monoclinic potassium lutetium titanium oxide (KLuTiO4) (space group P21/m) by DFT-HSE06 => computed minimum direct band gap 4.07 eV, density 5.80 g/cm3
monoclinic Pd3TeSe5 (space group P21) by DFT-HSE06 => computed minimum direct band gap 1.15 eV
FeRuO4 (space group I41md) by DFT-r2SCAN => computed minimum direct band gap 0.11 eV
rhombohedral zinc manganese molybdenum oxide (ZnMn2MoO6) (space group R3) by r2SCAN+U => computed minimum direct band gap 1.49 eV
monoclinic sodium aurate (NaAuO2) (space group C2/c) by DFT-HSE06 => computed minimum direct band gap 3.78 eV
orthorhombic potassium beryllium sulfide (K2BeS2) (space group Ibam) by DFT-HSE06 => computed minimum direct band gap 4.47 eV, density 2.12 g/cm3, decomposition energy (negative if stable) -41 meV atom⁻¹
monoclinic lithium magnesium tin selenide (Li2MgSnSe4) (space group Pc) by DFT-HSE06 => computed minimum direct band gap 2.88 eV; vs lab value: Li2MgSnSe4 (orthorhombic diamond-like, Pmn21): band gap 2.62 eV (powder, 300 K, UV-vis-NIR diffuse reflectance)
Sr3YV2O8 (space group Cm) by DFT-r2SCAN => computed minimum direct band gap 0.25 eV